* ordered HgS0.2Se0.8 (R3m, #160), uniaxial strain ∥ [0001]: -2%: GGA-PBEsol E_strained − E_unstrained 2.109 meV per atom, σ (uniaxial, tension positive) -1.177 GPa
* PbIn2O4 (Ama2, #40), +0.75% [001]/[010] shear strain: r²SCAN E_strained − E_unstrained 0.043 meV per atom, τ 0.082 GPa
* high quartz (silica), (11-20)-plane biaxial strain: +2%: BKS (force field) E_strained − E_unstrained 8.104 meV per atom, avg. in-plane stress (+ = tension) 4.706 GPa
* Lu4C2TeSe (R3m, #160): r2SCAN+D3(BJ) formation energy per atom -0.74 eV/atom
* ZnCo6P4 (P-6m2): r²SCAN V/N 11.0 Å3/atom
* Co2ZrSnH6 (Amm2, #38), (001)-plane biaxial strain: -1.6%: GGA-PBEsol V/N 8.3 Å3/atom
* HfNb5C5 (Cm, #8): GGA-PBEsol V/N 12.2 Å3/atom
* InScN2 (P3m1): GGA-PBEsol effective mass of electrons 0.20 m_0
* Mg3Cu2O4Cl2 (I4/mmm, #139): r²SCAN V/N 13.3 Å3/atom
* K4CdP2 (R-3m, #166), uniaxial strain ∥ [11-20]: +1.6%: r²SCAN lattice constant a 5.685 Å, c-axis length 27.04 Å, ρ 2.155 g/cc, mean nearest-neighbour distance 2.908 Å, shortest K–X distance (X in the first shell) 3.229 Å, longest K–X distance (X = first-shell neighbor) 3.992 Å [experimental value: unstrained K4CdP2 (R-3m): a = 5.681 Å (single crystal, single-crystal X-ray diffraction)]
* MgCu2HfO4 (P-6m2): PET-OMat-S (machine-learned potential) arithmetic mean of the Voigt and Reuss shear moduli 25.50 GPa, aggregate Young's modulus Y (VRH) 71.87 GPa, elastic modulus C11 164.7 GPa, elastic modulus C12 132.0 GPa, elastic modulus C13 95.78 GPa, elastic modulus C33 211.4 GPa
* InGa2AlO6 (R3, #146): r²SCAN lowest ω_opt(Γ) (< 0 if imaginary) 153.6 cm-1
* InGaAl2SbAs3 (Pm, #6), 1 GPa: GGA-PBEsol lattice constant a 7.194 Å, unit cell dimension b 4.135 Å, c-axis length 7.194 Å, ρ 4.813 g/cc, mean nearest-neighbour distance 2.511 Å, shortest Al–X distance (X in the first shell) 2.478 Å
* HfNbSe4 (P2/m, #10): r2SCAN+rVV10 theoretical E_gap 0.00 eV
* Sr2PbTiO6 (P4/mmm, #123): GGA-PBEsol V/N 13.5 Å3/atom
* orthorhombic silicon diselenide, ε_biax = +1.5% in the (001) plane, all other strains zero: rev-vdW-DF2 (remark: without LO-TO splitting) maximum zone-center phonon frequency (no LO-TO splitting) 485 cm-1 [experimental value: unstrained SiSe2 (bulk chain structure of edge-sharing tetrahedra, Ibam): highest zone-centre phonon = 515 cm⁻¹ (Raman)]
* NbAs (I41md), +3% uniaxial strain along [100], other dimensions held: GGA-PBEsol (remark: without LO-TO splitting) maximum zone-center phonon frequency (no LO-TO splitting) 256 cm-1 [experimental value: unstrained NbAs (body-centred tetragonal, non-centrosymmetric (C4v), I41md): highest zone-centre phonon = 275 cm⁻¹ (single crystal, 300 K, Raman spectroscopy)]
* Sn2C3Si3 (Cm): PET-OMat-S (machine-learned potential) (remark: without LO-TO splitting) maximum zone-center phonon frequency (no LO-TO splitting) 914 cm-1
* AlScO3 (Pm-3m, #221): HSE theoretical direct band gap 3.765 eV
* TiVO4 (P21/m): GGA-PBE formation energy per atom -2.71 eV/atom
* LaYO3 (P3m1): HSE06@PBE theoretical E_gap 5.85 eV
* GeScGaSe4 (I-4m2, #119): GGA-PBEsol V/N 22.0 Å3/atom
* hexagonal GST: rev-vdW-DF2 V/N 30.1 Å3/atom
* lanthanum lutetium oxide (P3m1, #156), ε_biax = +2.4% in the (0001) plane, all other strains zero: GGA-PBE lowest ω_opt(Γ) (< 0 if imaginary) 87.47 cm-1
* HfZr2S6 (P-3m1, #164): GGA-PBEsol V/N 18.4 Å3/atom
* Mg2SSe (P-4m2): LDA theoretical direct band gap 2.607 eV
* Cd5HgS6 (Cm, #8): PBE0@PBE theoretical direct band gap 2.419 eV
* forsterite (magnesium orthosilicate) (Pnma, #62), 7.5 GPa: GGA-PBE V/N 10.1 Å3/atom [experimental value: Mg2SiO4 (Pnma) at ambient pressure: volume = 10.37 Å³/atom (295 K, diffraction)]
* CaZn3O4 (Amm2): MACE-MPA-0 (machine-learned potential) formation energy per atom -1.86 eV/atom
* Cu3In2AlO6 (C2/m, #12), uniaxial strain ∥ [001]: +1.5%: GGA-PBE E_strained − E_unstrained 0.777 meV per atom, σ (uniaxial, tension positive) 1.440 GPa
* diamond-cubic Ge (Fd-3m): r²SCAN arithmetic mean of the Voigt and Reuss shear moduli 54.10 GPa, aggregate Young's modulus Y (VRH) 129.4 GPa, elastic modulus C11 125.3 GPa, elastic modulus C12 43.86 GPa, elastic modulus C44 65.41 GPa [experimental value: shear modulus = 56.4 GPa (treated as isotropic solid), Young's modulus = 138 GPa, C11 = 124 GPa (diamond, 298 K, ultrasound), C12 = 47.9 GPa (diamond, single crystal), C44 = 66.7 GPa (cubic, single crystal)]
* silver gallium oxide (P63/mmc, #194), keeping the AgAlO2 lattice: GGA-PBEsol εs 11.6